First-principles data

## cubic Y$_3$AlP$_4$ [#221]
PET-MAD-S 1.6 (machine-learned potential) results
remark: without LO-TO splitting
ω$_{max}$(Γ): 295 cm⁻¹

## ScIn2YN4 [P3m1], +3% biaxial strain in the (11-20) plane, other dimensions held
GGA-PBEsol results
computed VBM–CBM gap: 0.67 eV

## SnSiO4 [P2], -1.2% biaxial strain in the (100) plane
GGA-PBEsol results
conduction-band effective mass: 0.45 m₀

## monoclinic ruthenium tetroxide [#15], +0.8% strain applied along the [001] axis
HSE06@PBE results
computed VBM–CBM gap: 3.71 eV

## tetragonal ordered Sc$_{0.5}$Al$_{0.5}$N [#123]
GGA-PBEsol results
E$_f$: -1.57 eV/atom

## hexagonal CaAgGe [#189]
PET-OMAD-S (machine-learned potential) results
elastic stiffness c44: 36.70 GPa
VRH Poisson's ratio: 0.309
longitudinal wave speed c$_L$ in a polycrystal: 4.114 km s⁻¹
transverse wave speed c$_T$ in a polycrystalline solid: 2.162 km s⁻¹
θ$_D$ from elastic constants: 262.2 K

## monoclinic In$_2$GeSiO$_7$ [#8]
SevenNet-l3i5 (machine-learned potential) results
wavenumber of the lowest-lying optical phonon at the Brillouin zone centre (negative if imaginary): 96.16 cm⁻¹

## orthorhombic ordered K$_{0.5}$Rb$_{1.5}$NiO$_2$ [#38]
HSE results
magnetic moment: 0.40 μ_B/atom

## C14 Laves phase NbFe$_2$ [#194], biaxial ε$_∥$ = +1%, (0001) plane
RPBE results
DOS near E$_F$ (about ±0.4 eV): 1.295 states/eV per atom
degree of spin polarisation around E$_F$: -4.44 %
largest atomic spin magnetic moment: 1.763 Bohr magnetons

## tetragonal ZrNbN$_2$ [#123]
GGA-PBE results
remark: doubtful: it includes the strain energy of another functional's geometry
relative energy vs. the P3m1 polymorph: -420.8 meV atom⁻¹

## InTi$_2$N MAX phase
MACE-MPA-0 (machine-learned potential) results
E$_f$: -1.12 eV/atom

## LiErSe2 [R-3m]
GGA-PBE results
lattice parameter a: 4.085 Å
lattice constant c: 19.17 Å
theoretical density: 5.974 g/cc
average nearest-neighbour interatomic distance: 2.843 Å
minimum first-shell coordination distance d$_{min}$ of Er: 2.859 Å
maximum first-shell bond length around erbium: 2.859 Å

## CrS2 [P-3m1], -2.4% uniaxial strain along [1-100]
LDA results
DOS near E$_F$ (about ±0.2 eV): 0.711 states/eV per atom
mean Fermi speed: 2.547 10⁵ m/s
degree of spin polarisation around E$_F$: 79.98 %
largest atomic spin magnetic moment: 2.124 Bohr magnetons

## trigonal ordered Mg$_{0.5}$Cd$_{0.25}$Zn$_{0.25}$Se [#156]
BLYP+D3(BJ) results
θ$_D$ from elastic constants: 214.3 K

## willemite-II Si3N4 [I-43d]
r2SCAN+D4 results
remark: doubtful: it includes the strain energy of another functional's geometry
E$_f$: -1.30 eV/atom
experiment: Si3N4 (P63): formation enthalpy -828 kJ/mol (powder, 298.15 K, fluorine combustion calorimetry)

## ordered W$_{0.5}$Mo$_{0.5}$S$_2$, nanosheet, in-plane ε$_{xx}$ = ε$_{yy}$ = -0.75%
GGA-PBEsol results
computed minimum direct band gap: 1.847 eV